First-principles data

According to DFT-LDA, AuPdCa$_2$ in Fm-3m has a volume of 21 Å³ per atom.
At the SOGGA level, MgHN in Ama2 shows a volume of 9 Å³ per atom. Measurements on MgHN (P6/m) find a volume of 11.87 Å³/atom (300 K, diffraction).